When SrSCl in Immm, orthorhombic is calculated with r²SCAN+U, the density is 3.10 g/cm³ and the energy above competing phases is 16 meV/atom.
We ran r²SCAN+DMFT at 600 K with no U on the anions and a fixed double counting, paramagnetic, from the conductivity under 0.5 eV on NaFe₄As₁₂ in Im-3, cubic and found that its plasma energy of the conductivity under 0.5 eV by DMFT is 2.77 eV.
We ran DD-RSH-CAM with spin-orbit coupling on KGa₃ in I-4m2, tetragonal and found that its calculated band gap is 0.39 eV.
We ran a photodiode's simulation (drift-diffusion, with HSE06's gap and carriers and r²SCAN+rVV10's spectrum) on PbGe₃Se₄ in Pm, monoclinic and found that its bandwidth-efficiency product is 0.00 GHz and its quantum efficiency at 980 nm is 0.00 %.
We ran r²SCAN on AgIn in Pm-3m and found that its volume is 20.7 Å³ per atom.
When Hf7TiO16 in P-1 is calculated with Boltzmann equation in r²SCAN, the mean width of the phonons, as a share of their frequency, in r2SCAN at 300 K is 1.8 %.
When Ti₂Zn₂Al in I4/mmm, tetragonal is calculated with r²SCAN, the bulk modulus is 112 GPa.
We ran r²SCAN on Pb in Fm-3m and found that its shear modulus is 11 GPa and its Young's modulus is 29 GPa. In the lab, it shows a shear modulus of 5.5 GPa (typical value) and a Young's modulus of 15.7 GPa (fcc).
We ran PBEsol, for the best-conducting or the mean polarisation on V₆SiC₃ in P2₁/m, monoclinic (wavelength: 633, thickness: 10) (remark: above a zero of ε1 at 1.03 eV that is too damped to count) and found that its energy of the lowest plasmon for the best-conducting or the mean polarisation is 22.20 eV.
We ran r²SCAN on LaPdSiH in P4/nmm and found that its shear modulus is 42 GPa and its Young's modulus is 108 GPa.
When ZnGa₃ON₃ in Pmn2₁, orthorhombic is calculated with HSE, the calculated least direct gap is 2.78 eV and the calculated band gap with spin-orbit coupling is 2.77 eV.
When SrCo2(AsO4)2 in P-3 is calculated with r²SCAN+U, the magnetic moment is 0.00 μB per atom.
When Sc₄Zn in C2/m, monoclinic is calculated with GGA-PBEsol, the density is 3.78 g/cm³, the energy above competing phases is 42 meV/atom and the states at Fermi level is 1.45 per eV per atom.
We ran r²SCAN on Cd₂ZnTe₃ in Cc, monoclinic and found that its calculated least direct gap is 1.31 eV.
We ran r²SCAN+D4 on BiGeTe3 in P-31m and found that its density is 6.40 g/cm³ and its energy above competing phases is -33 meV/atom.
When SrPdAs in P6₃/mmc, hexagonal is calculated with r²SCAN, the bulk modulus is 71 GPa.
We ran r²SCAN on Sr₂Ca₂As₂O in I4/mmm, tetragonal and found that its bulk modulus is 57 GPa.
When the (170) facet of YCu₂Sb₂ in Cmcm, orthorhombic is calculated with r²SCAN+rVV10, the work function is 4.30 eV.
When body-centered cubic sulfur hexafluoride is calculated with rev-vdW-DF2, the volume is 14.4 Å³ per atom. As measured, SF6 (C2/m) has a volume of 12.64 Å³/atom (diffraction).
When CrCoSi in Pnma, orthorhombic is calculated with r²SCAN, the largest atomic moment is 2.72 μB, the magnetisation is 0.00 T and the lead of parallel spins over the best other order is -255 meV per magnetic atom.
When Li₃Bi₅(PO₄)₆ in P1, triclinic is calculated with HSE, the calculated band gap is 5.68 eV.
When SrZn₂As₂ in P-3m1, trigonal is calculated with Boltzmann equation in the hybrid HSE06, the ratio of the best direction's lattice thermal conductivity to the worst's at 300 K by the Boltzmann equation in HSE06 is 1.54, the lattice thermal conductivity in its worst direction at 300 K by the Boltzmann equation in HSE06 is 3.32 W/(m K), the mean width of the phonons, as a share of their frequency, at 300 K by the Boltzmann equation in HSE06 is 2.01 %, the mean lattice thermal conductivity at 300 K by the Boltzmann equation in HSE06 is 4.50 W/(m K) and the mean lattice thermal conductivity in HSE06 at 300 K in grains of 20 nm is 1.92 W/(m K).
We ran r²SCAN on Sr₂Au₅Zn₅ in Pmmm, orthorhombic and found that its magnetic moment is 0.00 μB per atom.
When Lu₂ZnS₄ in Pnma, orthorhombic is calculated with r²SCAN, the electronic permittivity by r2SCAN is 5.61.
When the (101) facet of YIr₂Ga₂ in P4/nmm, tetragonal is calculated with r²SCAN, the work function is 3.75 eV.
We ran Boltzmann equation in r²SCAN+rVV10, with Te's mass set to 32.1 on CrTeBr in Pmmn, orthorhombic (temperature: 300, mass of: Te, mass: 32.1) (remark: without scattering by electrons or spins; metallic, and in good metals electrons carry most of the heat; the lattice part leaves out scattering by electrons, so may be too high) and found that its mean lattice thermal conductivity at 300 K by the Boltzmann equation in r2SCAN, with one element's mass changed is 7.02 W/(m K), its lattice thermal conductivity in its best direction at 300 K by the Boltzmann equation in r2SCAN, with one element's mass changed is 13.09 W/(m K), its lattice thermal conductivity in its worst direction at 300 K by the Boltzmann equation in r2SCAN, with one element's mass changed is 1.10 W/(m K), its ratio of the best direction's lattice thermal conductivity to the worst's at 300 K by the Boltzmann equation in r2SCAN, with one element's mass changed is 11.93, its mean lattice thermal conductivity with one isotope of each element at 300 K by the Boltzmann equation in r2SCAN, with one element's mass changed is 7.17 W/(m K) and its lattice thermal conductivity along a at 300 K by the Boltzmann equation in r2SCAN, with one element's mass changed is 13.09 W/(m K).
We ran r²SCAN on Ca₂MnN₃ in Cmce, orthorhombic and found that its density is 3.63 g/cm³, its energy above competing phases is -75 meV/atom and its cohesive energy is 4.61 eV/atom.
When the (10-11) facet of HfAsH in P-6m2, hexagonal is calculated with r²SCAN+rVV10, the surface energy is 1.79 J/m².
We ran r²SCAN on the (10-10) facet of Sr₃Ga₃Ge₂TaO₁₄ in P321, trigonal and found that its ionization energy is 6.27 eV.
We ran r²SCAN on VFe₁₄Al in Cmmm, orthorhombic and found that its magnetic moment is 2.10 μB per atom.
When Ag2NiMnO4 in P2/m is calculated with r²SCAN+U (remark: without scattering by spins), the lattice thermal conductivity along a at 300 K by the Boltzmann equation in r2SCAN+U is 16.41 W/(m K), the lattice thermal conductivity along b at 300 K by the Boltzmann equation in r2SCAN+U is 24.68 W/(m K), the lattice thermal conductivity along c at 300 K by the Boltzmann equation in r2SCAN+U is 26.40 W/(m K), the lattice thermal conductivity in its best direction at 300 K by the Boltzmann equation in r2SCAN+U is 27.31 W/(m K) and the mean lattice thermal conductivity with one isotope of each element at 300 K by the Boltzmann equation in r2SCAN+U is 23.30 W/(m K).
We ran r²SCAN on ZrNbB₄ in P6/mmm, hexagonal and found that its formation energy is -0.92 eV per atom.